First-principles data

(140) InCrO$_3$ surface (No. 62) by r²SCAN → surface energy 1.82 J/m²
BaSn2O5 (I-4m2) by r²SCAN → density 6.80 g/cm³, energy above competing phases 47 meV/atom, cohesive energy 5.04 eV/atom
Cs$_2$BaI$_4$ (No. 5) by r²SCAN → volume 50.2 Å³ per atom
Sc$_2$WTe$_5$ (No. 1) by r2SCAN+rVV10 → volume 28.5 Å³ per atom
Be2CoAl3O8 (P21/c), no spin by r2SCAN+U → density 4.17 g/cm³
indium antimonide (InSb) by the RPA on formation and cohesion (on r2SCAN's orbitals) → formation energy by the RPA -0.16 eV per atom, cohesive energy by the RPA 2.77 eV per atom [measured: formation enthalpy -30.5 kJ/mol, cohesive energy 2.8 eV per atom (zincblende)]
La$_2$CdIn (No. 225) by r²SCAN → largest atomic moment 0.20 μB, magnetisation 0.08 T, size of the spin polarisation at Fermi level 7 %, lead of parallel spins over the best other order 10 meV per magnetic atom
half-Heusler TiPdSb by r2SCAN+rVV10 → volume 19.9 Å³ per atom
Ag$_2$IrGa (No. 11) by r²SCAN → formation energy -0.20 eV per atom
Rb$_2$NiCr$_2$Te$_4$ (No. 69) by r2SCAN+rVV10 → shear modulus 10 GPa, Young's modulus 26 GPa
SiSeF8 (P-3) by r2SCAN+rVV10 → volume 13.7 Å³ per atom
potassium hexafluoroniobate (KNbF$_6$) (No. 225), (110) face by r²SCAN → surface energy 0.15 J/m²
La$_3$NiAlS$_7$ (No. 173), double counting: following, bands: pbesol, kelvin: 600 by PBEsol+DMFT at 600 K with no U on the anions → magnetic ions' share of the states at the poorer edge of the gap by DMFT, taken as 0 if there is no gap or a wide band sets it 25 %
manganese(II) sulfide (MnS) (No. 72), (110) face by r²SCAN → surface energy 0.51 J/m²
Fe$_2$SiO$_5$ (No. 141) by HSE → mean altermagnetic splitting in HSE06 0.108 eV
Cr$_3$Fe$_3$Ge$_2$B (No. 189) by r²SCAN → formation energy -0.01 eV per atom